First-principles data

HSE06 hybrid DFT predicts that LiZnCdGaSe4 [I-4, No. 82] (ε_biax = +1.5% in the (110) plane) has a cell volume per atom of 25.1 Å³/atom.

MACE-MPA-0+D3(BJ) (machine-learned potential) predicts that Bi4As2Se3 [P-3m1] (+1.5% uniaxial strain along [1-100]) has a cell volume per atom of 27.7 Å³/atom.

r2SCAN+rVV10 predicts that NbZnCd2In3 [C2/m, No. 12] has a cell volume per atom of 21.5 Å³/atom.

MACE-MPA-0 (machine-learned potential) predicts that USb2 (uranium diantimonide) [P4/nmm, No. 129] has a cell volume per atom of 26.8 Å³/atom. When it is measured, the volume is 26.59 Å³/atom (diffraction).

PET-OMAD-S+D3(BJ) (machine-learned potential) predicts that scheelite-type scandium orthovanadate has a cell volume per atom of 10.1 Å³/atom. Experiment gives ScVO4 (I41/amd) a volume of 11.72 Å³/atom (diffraction).

DFT (PBEsol) gives Li6LaSc [P4/mmm] a cell volume per atom of 22.3 Å³/atom.

r2SCAN meta-GGA gives CaHgPH [P6_3mc, No. 186] a cell volume per atom of 18.9 Å³/atom.

rVV10 predicts that C14H16Ag2N6O8 [P-1] (at 2 GPa) has a cell volume per atom of 9.1 Å³/atom. Experiment gives C14H16Ag2N6O8 (P-1) at ambient pressure a volume of 9.93 Å³/atom (173 K, diffraction).

DFT (PBEsol) gives BaGa6 [Cmcm, No. 63] a cell volume per atom of 21.4 Å³/atom.

r2SCAN-L gives MgIrNiGa [F-43m] a cell volume per atom of 13.6 Å³/atom.

PET-OMat-S (machine-learned potential) gives H4MnP3NS6 [R3, No. 146] a cell volume per atom of 18.0 Å³/atom.

SCAN predicts that Mn2FeZnC [P4/mmm, No. 123] (remark: doubtful) has a cell volume per atom of 11.8 Å³/atom.

rev-vdW-DF2 gives WNb2S6 [P-6m2] (at 2 GPa) a cell volume per atom of 18.4 Å³/atom.

r2SCAN meta-GGA gives Pb5Zn2Se3Te4 [Imm2, No. 44] a cell volume per atom of 30.1 Å³/atom.

r2SCAN+D3(BJ) predicts that C8H6N2O2S4 [P-1, No. 2] (at a pressure of 1.5 GPa) has a cell volume per atom of 11.2 Å³/atom. As measured, C8H6N2O2S4 (P-1) at ambient pressure has a volume of 12.81 Å³/atom (298 K, diffraction).

DFT (PBEsol) gives BaPbMo2O8 [I-4, No. 82] a cell volume per atom of 15.5 Å³/atom.

r2SCAN meta-GGA gives UFeS3 [Cmcm] (remark: doubtful: the cell isn't fully relaxed) a cell volume per atom of 19.1 Å³/atom.

DFT-LDA gives tetragonal SrHfO3 [I4/mcm] (+1.5% uniaxial strain along [110]) a cell volume per atom of 13.2 Å³/atom.

HSE06 hybrid DFT predicts that TeO3 [R-3c] (-0.8% uniaxial strain along [0001]) has a cell volume per atom of 11.5 Å³/atom. As measured, unstrained TeO3 (R-3c) has a volume of 11.35 Å³/atom (diffraction).

PET-OMAD-S (machine-learned potential) predicts that Ti7Mo [P4/mmm] has a cell volume per atom of 16.2 Å³/atom.

HSE06 hybrid DFT gives Ba2ZnSn [Imm2] a cell volume per atom of 34.5 Å³/atom.

vdW-DF-cx predicts that LaCuAuGa2 [I-4m2] has a cell volume per atom of 19.6 Å³/atom.

rev-vdW-DF2 gives Ga5Al3Se5S3 [P3m1, No. 156] (at a pressure of 3 GPa) a cell volume per atom of 22.0 Å³/atom.

r2SCAN meta-GGA predicts that TaP (tantalum monophosphide) [Cmcm, No. 63] (ε_biax = -2% in the (001) plane) has a cell volume per atom of 14.9 Å³/atom.